| compound | symmetry | case | measured | theory | remark | result |
|---|---|---|---|---|---|---|
| TiSnTe4 | P3m1 | +1.5% biaxial strain in the (0001) plane | - | DFT-LDA | - | density of states within about 0.2 eV of the Fermi energy 0.580 states/eV per atom; strain energy 2.401 meV atom⁻¹; mean in-plane stress (negative in compression) 1.124 GPa |
| BiScRa2O6 | Fm-3m | - | - | r2SCAN meta-GGA | - | static dielectric constant 24.2 |
| Cs3H2F | Fmmm | - | - | DFT (PBEsol) | - | average volume per atom 28.7 Å3/atom |
| 3C-SiC | F-43m | +1.5% [110]/[001] shear strain | - | Vashishta (force field) | - | strain energy 0.995 meV atom⁻¹; shear stress τ 2.052 GPa |
| L12 NbRu3 | Pm-3m | -1% uniaxial strain along [001] | - | r2SCAN meta-GGA | - | density of states within about 0.2 eV of the Fermi energy 1.031 states/eV per atom; Fermi velocity averaged over the Fermi surface 5.136 10⁵ m/s; strain energy 1.106 meV atom⁻¹; longitudinal stress in uniaxial tension (+) or compression (−) -2.488 GPa |
| Sn3Si7 | I-4m2 | - | - | MACE-MPA-0 (machine-learned potential) | - | polycrystalline shear modulus in the Voigt-Reuss-Hill approximation 23.93 GPa; Young's modulus E in the Hill approximation 64.70 GPa; C11 107.0 GPa; C12 46.23 GPa; C13 61.74 GPa; C33 103.5 GPa |
| CuCs5SbAs | R3m | - | - | r2SCAN meta-GGA | - | calculated minimum direct band gap 1.495 eV |
| Pt2Si2S3O3 | Cm | - | - | rVV10 | - | hole effective mass (harmonic mean over directions) 1.004 m_e; polycrystalline shear modulus in the Voigt-Reuss-Hill approximation 14.12 GPa; Young's modulus E in the Hill approximation 37.54 GPa; highest zone-center phonon frequency of the computed cell 888.6 1/cm; Poisson's ratio (Voigt–Reuss–Hill average) 0.329 |
| phenacite-type Ge3N4 | - | biaxially strained by -2% in the (10-10) plane | - | GW (G0W0 from r²SCAN) | - | calculated minimum direct band gap 4.257 eV |
| face-centered cubic Pt | - | biaxially strained by +1.5% in the (111) plane | unstrained Pt (Fm-3m): resistivity 10 μΩ cm (293 K, wire) | r2SCAN meta-GGA | - | electron-phonon resistivity at 300 K 10.5 micro-ohm cm |
| GaPSSe3 | P1 | - | - | PET-OMAD-S (machine-learned potential) | - | B0 20 GPa |
| ScMgTlI2Br4 | C2 | - | - | DFT (PBEsol) | - | average volume per atom 34.2 Å3/atom |
| RuLaBa2O6 | P-1 | - | ordered moment 1.96 μB (powder, for Ru, neutron diffraction) | mBJ | not the ground state | largest single-site spin moment (m_max) 2.121 μ_B |
| ZnIr2Zr | P4/mmm | biaxially strained by +1.5% in the (110) plane | - | DFT (PBEsol) | - | lowest optical-branch frequency at the BZ center (negative for an imaginary mode) 112.6 1/cm |
| Mo3W2Ta | P4/mmm | - | - | r2SCAN meta-GGA | - | electron-phonon resistivity at 300 K 4.9 micro-ohm cm |
| Nb5TaK2O16 | P1 | - | - | DFT (PBEsol) | doubtful: the cell isn't fully relaxed | ΔHf -2.67 eV per atom |